* TaW4MoN6 [#187], +3% biaxial strain in the (11-20) plane: r2SCAN a 2.930 angstrom, length of lattice vector c 17.81 angstrom, ρ_calc 14.09 g/cc, average distance from each atom to its closest neighbor 2.198 angstrom, shortest Ta–neighbor distance in the first coordination shell 2.239 angstrom, maximum first-shell Ta–neighbour separation r_max 2.270 angstrom
* Nb2Mo5 [#12]: r2SCAN a 10.11 angstrom, unit-cell parameter b 3.190 angstrom, length of lattice vector c 7.123 angstrom, ρ_calc 9.724 g/cc, average distance from each atom to its closest neighbor 2.738 angstrom, interaxial angle β in the conventional cell 98.10 °
* TiCoGe [P-62m]: PBEsol a 6.087 angstrom, length of lattice vector c 3.719 angstrom, ρ_calc 7.491 g/cc, average distance from each atom to its closest neighbor 2.438 angstrom, minimum pair distance r_min around Co sites 2.359 angstrom; vs measured: a = 6.222, c = 3.728 Å (Fe2P type)
* Na2NiH4 [I4/mmm]: PBEsol a 3.435 angstrom, length of lattice vector c 11.41 angstrom, ρ_calc 2.680 g/cc, average distance from each atom to its closest neighbor 1.844 angstrom
* RhLiZnGa [#6], +2.25% uniaxial strain along [001]: r2SCAN a 4.921 angstrom, unit-cell parameter b 4.175 angstrom, length of lattice vector c 5.438 angstrom, ρ_calc 7.340 g/cc, average distance from each atom to its closest neighbor 2.471 angstrom, shortest Rh–neighbor distance in the first coordination shell 2.506 angstrom
* Cu2InAlO4 [#10], -0.5% biaxial strain in the (100) plane: r2SCAN a 5.417 angstrom, unit-cell parameter b 3.043 angstrom, length of lattice vector c 5.959 angstrom, ρ_calc 5.897 g/cc, average distance from each atom to its closest neighbor 1.889 angstrom, shortest O–neighbor distance in the first coordination shell 1.839 angstrom
* BaTa2S6 [#12]: HSE06 a 11.85 angstrom, unit-cell parameter b 4.715 angstrom, length of lattice vector c 9.402 angstrom, ρ_calc 4.734 g/cc, average distance from each atom to its closest neighbor 2.405 angstrom, interaxial angle β in the conventional cell 112.5 °
* MgTiO3 [#99]: r2SCAN a 3.694 angstrom, length of lattice vector c 4.539 angstrom, ρ_calc 3.222 g/cc, average distance from each atom to its closest neighbor 1.878 angstrom; vs measured: MgTiO3 (geikielite, R-3): density 4.05 g/cm³ (natural mineral, specific gravity)
* MoP2 [#36], +1.6% biaxial strain in the (001) plane: r2SCAN a 3.213 angstrom, unit-cell parameter b 11.38 angstrom, length of lattice vector c 4.950 angstrom, ρ_calc 5.797 g/cc, average distance from each atom to its closest neighbor 2.277 angstrom, shortest Mo–neighbor distance in the first coordination shell 2.498 angstrom; vs measured: MoP2 (Cmc21): a = 3.145, b = 11.184, c = 4.984 Å (X-ray powder diffraction, on the paper's own axes)
* VMnPd6 [P4/mmm], at 10 GPa: PBEsol a 3.785 angstrom, length of lattice vector c 7.573 angstrom, ρ_calc 11.39 g/cc, average distance from each atom to its closest neighbor 2.654 angstrom, ⟨d_NN⟩ (V site, 12-fold coordination) 2.657 angstrom
* Sr2Ge3Se8 [#12], at 2 GPa: r2SCAN a 14.63 angstrom, unit-cell parameter b 7.483 angstrom, length of lattice vector c 6.477 angstrom, ρ_calc 5.041 g/cc, average distance from each atom to its closest neighbor 2.594 angstrom, shortest Ge–neighbor distance in the first coordination shell 2.508 angstrom
* tetragonal SnO, -2.4% uniaxial strain along [110]: r²SCAN+D3(BJ) a 3.751 angstrom, length of lattice vector c 4.822 angstrom, ρ_calc 6.597 g/cc, average distance from each atom to its closest neighbor 2.206 angstrom, shortest O–neighbor distance in the first coordination shell 2.206 angstrom, maximum first-shell O–neighbour separation r_max 2.206 angstrom; vs measured: unstrained SnO (litharge type (B10), P4/nmm): a = 3.796 Å; unstrained SnO (tetragonal, P4/nmm): density 6.446 g/cm³
* KCaNb2O6 [Cmmm]: r2SCAN a 7.916 angstrom, unit-cell parameter b 8.006 angstrom, length of lattice vector c 3.998 angstrom, ρ_calc 4.731 g/cc, average distance from each atom to its closest neighbor 2.132 angstrom
* Ta2CoIrGe2 [#26], +2.4% biaxial strain in the (100) plane: r2SCAN a 3.689 angstrom, unit-cell parameter b 7.451 angstrom, length of lattice vector c 6.535 angstrom, ρ_calc 14.02 g/cc, average distance from each atom to its closest neighbor 2.483 angstrom, shortest Ta–neighbor distance in the first coordination shell 2.669 angstrom
* PtCuGaAl [#216]: r2SCAN a 6.050 angstrom, ρ_calc 10.66 g/cc, average distance from each atom to its closest neighbor 2.620 angstrom
* Cd6S5Se [#21]: r2SCAN a 5.921 angstrom, unit-cell parameter b 17.75 angstrom, length of lattice vector c 5.921 angstrom, ρ_calc 4.876 g/cc, average distance from each atom to its closest neighbor 2.554 angstrom